HSE12+SOC run on CaInCl3 (Cmcm, orthorhombic), on the lattice of CaInBr3 finished: theoretical smallest valence-to-conduction band gap at the same k-point = 4.487 eV
r²SCAN run on ScCu4Cd (F-43m, cubic), -2.4% biaxial strain in the (110) plane (remark: without LO-TO splitting) finished: ω_max(Γ) = 326 cm-1
HSE run on Y2Se3 (P-3m1) finished: theoretical energy band gap = 1.84 eV
LDA (VWN) run on L12 Ni3Sn finished: density of states N(E) averaged over approximately EF ± 0.2 eV = 0.701 states/eV per atom, avg. Fermi velocity vF = 1.485 10⁵ m/s
GGA-PBEsol run on MnCo2AuN (P4/mmm, tetragonal) finished: vt (polycrystal) = 2.842 km/s, elastic-constant Debye temperature TD = 424.0 K
vdW-DF-cx run on cobalt monosilicide (R-3m, rhombohedral) finished: mean atomic volume = 12.1 Å^3/atom
MACE-MPA-0 (machine-learned potential) run on CaNi3ZnAl (P2/m, monoclinic) finished: incompressibility = 95 GPa
HSE run on AgPd2Sn (P4mm) finished: ΔEf = -0.33 eV per atom
BEEF-vdW run on RuRhGa2 (P4/mmm, tetragonal), on the lattice of RuRhAl2 finished: theoretical energy band gap = 0.00 eV
PET-OMAD-S (machine-learned potential) run on MgRhCu2 (I-4m2) finished: mean atomic volume = 13.1 Å^3/atom
HSE run on InScO3 (Imma, orthorhombic), on the lattice of YScO3 finished: min. optical phonon freq. at Γ (imag. as negative) = 65.76 cm-1
LDA run on antiperovskite Ca3SnO (Pm-3m, cubic) finished: mean atomic volume = 20.8 Å^3/atom [measured: volume 22.59 Å³/atom (diffraction)]
r²SCAN run on CaYB4 (P6/mmm, hexagonal), on the lattice of CaScB4 finished: basal-plane ρe-ph at 300 K = 18.26 uOhm cm, c-axis resistivity due to electron-phonon scattering at 300 K = 163.7 uOhm cm, λep = 0.418, average distance an electron travels between collisions at 300 K = 9.022 nm
optB88-vdW run on Cd3TeS2 (C2, monoclinic) (remark: doubtful: it includes the strain energy of another functional's geometry) finished: formation energy referenced to the P3121 phases of CdTe and CdS = 28.55 meV per atom
HSE run on ZnY2O4 (Fd-3m) finished: theoretical smallest valence-to-conduction band gap at the same k-point = 4.252 eV
MEAM (force field) run on L12 Ni3Co (Pm-3m, cubic), +0.8% biaxial strain in the (001) plane finished: energy relative to the unstrained structure = 1.069 meV per atom, average in-plane stress (tensile positive) = 1.926 GPa
vdW-DF-cx run on AlB (R-3m, rhombohedral) finished: theoretical energy band gap = 0.00 eV
GGA-PBEsol run on Cs4RbCuO2Te (P4/mmm), +3.38% shear strain between [110] and [001] finished: energy relative to the unstrained structure = 0.620 meV per atom, τ_shear = 0.167 GPa
r2SCAN+D3(BJ)-ATM run on RhPt3 (P4/mmm, tetragonal) finished: density of states N(E) averaged over approximately EF ± 0.2 eV = 1.733 states/eV per atom, avg. Fermi velocity vF = 3.446 10⁵ m/s, polarization-averaged intraband plasma energy = 7.653 eV, free-carrier plasma energy in the ab plane = 7.897 eV, ωp ∥ c = 7.140 eV, mean ρ0 × λ over crystal directions = 3.954 10⁻¹⁶ Ω m²
HSE run on Mg2Hg3S4Te (R3m, rhombohedral) finished: mean atomic volume = 26.7 Å^3/atom
r2SCAN+SOC run on SrLa2Zn3 (P4/mmm, tetragonal), on the lattice of CaLa2Zn3 finished: theoretical energy band gap = 0.00 eV
GFN1-xTB (tight binding) run on SC16 gallium monoarsenide finished: mean atomic volume = 22.1 Å^3/atom [measured: GaAs (F-43m): volume 22.59 Å³/atom (diffraction)]
r²SCAN run on LiPd2In (Fm-3m) finished: theoretical density = 8.949 g/cm³, mean nearest-neighbour distance = 2.722 Å, cell parameter a = 6.286 Å, average of the 8 shortest interatomic distances from the Li site = 2.722 Å
revTPSS run on TlSeS (P21/c, monoclinic) (remark: doubtful: it includes the strain energy of another functional's geometry) finished: ΔEf = -0.01 eV per atom
PET-OMAD-S+D3(BJ) (machine-learned potential) run on AgHgPS4 (Pc, monoclinic) finished: Hill-averaged shear modulus GH = 20.10 GPa, Young's modulus (Voigt–Reuss–Hill average) = 52.34 GPa, ν_VRH = 0.302, longitudinal sound velocity vl (polycrystalline) = 3.575 km/s, vt (polycrystal) = 1.903 km/s, elastic-constant Debye temperature TD = 233.2 K
BLYP run on Ti2BN (Cmcm, orthorhombic), +2.25% shear strain between [100] and [010] finished: density of states N(E) averaged over approximately EF ± 0.2 eV = 0.370 states/eV per atom
rVV10 run on GeBiSe3 (R-3, rhombohedral) finished: ΔEf = -0.32 eV per atom
PET-OMat-S (machine-learned potential) run on Pb4CGe3 (P-4m2) finished: Hill-averaged shear modulus GH = 18.82 GPa, Young's modulus (Voigt–Reuss–Hill average) = 49.43 GPa, elastic stiffness constant C11 = 68.26 GPa, elastic stiffness constant C12 = 29.17 GPa, elastic stiffness constant C13 = 35.71 GPa, elastic stiffness constant C33 = 59.56 GPa
r²SCAN run on Ge5C (I-4m2, tetragonal) (remark: metallic, and in good metals electrons carry most of the heat; the lattice part leaves out scattering by electrons, so may be too high) finished: min. optical phonon freq. at Γ (imag. as negative) = 76.95 cm-1, directionally averaged lattice thermal conductivity κL at 300 K = 22.56 W m-1 K-1, κL perpendicular to c at 300 K = 24.07 W m-1 K-1, κL along the c axis at 300 K = 19.53 W m-1 K-1, directionally averaged lattice thermal conductivity at 300 K without isotope scattering = 25.33 W m-1 K-1
GGA-PBEsol run on HfZrMoCu (P4mm, tetragonal) (remark: without LO-TO splitting) finished: ω_max(Γ) = 217 cm-1
r2SCAN+D3(BJ) run on TiAs2O6F2 (P-3m1, trigonal) (remark: without LO-TO splitting) finished: ω_max(Γ) = 1034 cm-1
HSE06+D3(BJ) run on PdNb2S4Se2 (C2/m, monoclinic), -0.5% uniaxial strain along [010] finished: theoretical energy band gap = 0.00 eV